Calculated properties

- Rb2Cu2SSe (Amm2): r2SCAN (remark: without LO-TO splitting) highest-frequency Γ mode without LO–TO splitting 405 cm⁻¹
- trigonal Hf3MnP4 (P3m1): r2SCAN (remark: without LO-TO splitting) highest-frequency Γ mode without LO–TO splitting 427 cm⁻¹
- TiTa5 (C2/m): PBEsol (remark: without LO-TO splitting) highest-frequency Γ mode without LO–TO splitting 187 cm⁻¹
- TaNb5 (Cmmm): PBEsol (remark: without LO-TO splitting) highest-frequency Γ mode without LO–TO splitting 189 cm⁻¹
- Cu2Al3 (P-3m1): HSE06 (remark: without LO-TO splitting) highest-frequency Γ mode without LO–TO splitting 347 cm⁻¹
- monoclinic K2Li2ThO4 (C2/m), (001)-plane biaxial strain: -2.25%, cell clamped out of plane: PBEsol (remark: without LO-TO splitting) highest-frequency Γ mode without LO–TO splitting 571 cm⁻¹
- CsAuS3 (C2/c): HSEsol (remark: without LO-TO splitting) highest-frequency Γ mode without LO–TO splitting 470 cm⁻¹
- tetragonal FeCo2AlC (P4/mmm), (100)-plane biaxial strain: +2%, cell clamped out of plane: PBEsol (remark: without LO-TO splitting) highest-frequency Γ mode without LO–TO splitting 700 cm⁻¹
- Cu2MnTiS2Se2 (Fmm2): PET-OMat-S+D3(BJ) (machine-learned potential) (remark: not the ground state; without LO-TO splitting) highest-frequency Γ mode without LO–TO splitting 403 cm⁻¹
- monoclinic AsFCl2 (Cm), 4.5 GPa: SevenNet-0+D3(BJ) (machine-learned potential) (remark: without LO-TO splitting) highest-frequency Γ mode without LO–TO splitting 501 cm⁻¹
- hexagonal trinickel nitride, -1.2% equibiaxial strain in (10-10): PBEsol (remark: without LO-TO splitting) highest-frequency Γ mode without LO–TO splitting 647 cm⁻¹
- vacancy-ordered double perovskite caesium hafnium chloride: PBEsol (remark: without LO-TO splitting) highest-frequency Γ mode without LO–TO splitting 326 cm⁻¹
- ScNb2Si (P4/mmm): BEEF-vdW (remark: without LO-TO splitting) highest-frequency Γ mode without LO–TO splitting 333 cm⁻¹
- orthorhombic Ca2RhAgGa (Imm2): MACE-MPA-0 (machine-learned potential) (remark: without LO-TO splitting) highest-frequency Γ mode without LO–TO splitting 210 cm⁻¹
- SrCuH4 (I4/mcm): HSE06 (remark: without LO-TO splitting) highest-frequency Γ mode without LO–TO splitting 1545 cm⁻¹
- CuS (F-43m): HSE06 (remark: without LO-TO splitting) highest-frequency Γ mode without LO–TO splitting 257 cm⁻¹ [experiment: CuS (P63/mmc): highest zone-centre phonon 475 cm⁻¹ (film, Raman spectroscopy)]
- triclinic Mo8NbW (P-1), using the Mo8CrW cell parameters: r2SCAN (remark: without LO-TO splitting) highest-frequency Γ mode without LO–TO splitting 294 cm⁻¹
- tetragonal SrPb4 (I4/mmm): PET-MAD-S 1.6 (machine-learned potential) (remark: without LO-TO splitting) highest-frequency Γ mode without LO–TO splitting 86 cm⁻¹
- rhombohedral Ba2LaRuO6 (R-3), under uniaxial strain of -2% in the [11-20] direction: HSE06 (remark: not the ground state; without LO-TO splitting) highest-frequency Γ mode without LO–TO splitting 761 cm⁻¹
- hexagonal Nb4AuAlC2 (P-6m2): PET-MAD-S 1.6 (machine-learned potential) (remark: without LO-TO splitting) highest-frequency Γ mode without LO–TO splitting 624 cm⁻¹
- hexagonal SrPd2In (P63/mmc): HSEsol (remark: without LO-TO splitting) highest-frequency Γ mode without LO–TO splitting 187 cm⁻¹
- monoclinic ZrPtSSe3 (Pm): r2SCAN+D3(BJ) (remark: without LO-TO splitting) highest-frequency Γ mode without LO–TO splitting 385 cm⁻¹
- monoclinic ordered Rb2Se0.5S2.5 (Cm): r2SCAN (remark: without LO-TO splitting) highest-frequency Γ mode without LO–TO splitting 459 cm⁻¹
- orthorhombic TiGe (Pnma), using the ZrGe cell parameters: PBEsol (remark: without LO-TO splitting) highest-frequency Γ mode without LO–TO splitting 227 cm⁻¹
- tetragonal SrMgAg5 (I-4m2): HSE06 (remark: without LO-TO splitting) highest-frequency Γ mode without LO–TO splitting 247 cm⁻¹
- Pb3ZnSe3Te (R3m): r2SCAN (remark: without LO-TO splitting) highest-frequency Γ mode without LO–TO splitting 159 cm⁻¹
- tetragonal Ru2Rh4In5Ga (I4mm), under uniaxial strain of +1% in the [110] direction: PET-MAD-S 1.6 (machine-learned potential) (remark: without LO-TO splitting) highest-frequency Γ mode without LO–TO splitting 229 cm⁻¹
- CaMg2Sb2 (P-3m1), +1% biaxial strain in the (0001) plane: PBEsol (remark: without LO-TO splitting) highest-frequency Γ mode without LO–TO splitting 242 cm⁻¹
- monoclinic Ga4Se3S2 (C2/m): MACE-MPA-0 (machine-learned potential) (remark: without LO-TO splitting) highest-frequency Γ mode without LO–TO splitting 251 cm⁻¹
- cubic RuNiMgGa (F-43m): PBEsol (remark: without LO-TO splitting) highest-frequency Γ mode without LO–TO splitting 338 cm⁻¹
- orthorhombic MoPt2 (Immm), -3% axial strain along [010] at fixed cross-section: MEAM (force field) (remark: without LO-TO splitting) highest-frequency Γ mode without LO–TO splitting 236 cm⁻¹
- monoclinic GaSe (gallium monoselenide) (C2/m): rVV10 (remark: without LO-TO splitting) highest-frequency Γ mode without LO–TO splitting 288 cm⁻¹ [experiment: GaSe (ε, P-6m2): highest zone-centre phonon 308 cm⁻¹ (298 K, A1' mode, Raman)]